LDA run on hexagonal close-packed Ni, (0001) facet, 15.9 Å film finished: surface energy γ = 2.4 J/m^2 [lab value: Ni (Fm-3m): mean surface energy 2.28 J/m² (crystal-vapor)]
MACE-MPA-0 (machine-learned potential) run on cubic In4P3N (No. 215) finished: ω_max(Γ) of the simulation cell = 385.0 cm-1, mixing energy relative to InP and InN in the F-43m structure = 87.85 meV/atom
PET-MAD-S 1.6 (machine-learned potential) run on YScAl2N4 (Pmm2) finished: volume = 11 Å3/atom
PBE run on triclinic InGa5P6 (No. 1), neutral Ga-site vacancy (V(Ga)) (site 4 of 5), 24-atom cell finished: average nearest-neighbor outward relaxation at the defect site = -0.160 Å, largest displacement magnitude among host-lattice atoms = 0.383 Å
HSE06@PBE run on Li6Cl5Br (P2/m) finished: calculated widest band gap in the vicinity of the Fermi level = 6.852 eV, calculated energy gap between occupied and unoccupied states = 6.852 eV
r²SCAN run on tetragonal Zr2Zn (No. 139), (100) facet, 8.2 Å film finished: calculated energy band gap = 0.0 eV
revTPSS run on As2Se2S, 2D sheet (remark: doubtful: it includes the strain energy of another functional's geometry) finished: ΔE_mix vs. isostructural 2D As2Se3 and 2D As2S3 = -3.988 meV/atom
r²SCAN run on monoclinic NaSb (No. 14), neutral O at an interstitial site (O(i)), 32-atom cell finished: largest displacement magnitude among host-lattice atoms = 0.626 Å
PBE run on tetragonal HfWO4 (No. 123) finished: volume = 11 Å3/atom
PBEsol run on rhombohedral Cd4S2SeTe (No. 160), neutral Se-on-S antisite defect (Se(S)) (site 2 of 2), 32-atom cell, from the pure elements finished: E_form = 0.1 eV
PET-OMAD-S (machine-learned potential) run on orthorhombic BaCaTi2O6 (No. 25), Sr-on-Ca substitution (Sr(Ca)), 1 in 4 finished: substitution energy = -0.2 eV
r²SCAN run on w-BN, S-on-N substitution (S(N)), 1 in 18 finished: substitution energy = 8.9 eV
PBE+D3(BJ) run on monoclinic TiS3 (No. 11) finished: a = 4.898 Å, cell length b = 3.375 Å, c = 8.667 Å, crystal density = 3.366 g/cm3, average nearest-neighbor distance = 2.247 Å, β (conventional cell) = 97.17 deg [lab value: a = 4.973, b = 3.405, c = 8.815 Å (powder XRD at room temperature, on the paper's own axes), density 3.25 g/cm³ (x-ray)]
PBEsol run on trigonal SnSi4C3Ge2 (No. 156), neutral Ge-on-Si antisite defect (Ge(Si)) (site 1 of 4), 30-atom cell finished: largest displacement magnitude among host-lattice atoms = 0.069 Å
PBE0@PBE run on zincblende SnC finished: calculated energy band gap = 2.1 eV
PBEsol run on Nb3W3C5 (Cm) finished: E_f = -0.3 eV/atom